At the SevenNet-l3i5 (machine-learned potential) level, orthorhombic NiSi (Pmmn) (remark: doubtful: it relaxed to a cell whose proportions differ from the given one's by over 8%) shows a formation energy of -0.46 eV/atom. In the lab, NiSi (Pnma) shows a formation enthalpy of -86.3 kJ/mol.

At the PBE+U level, monoclinic K8Cu3Co2O10 (Cm) shows a formation energy of -1.40 eV/atom.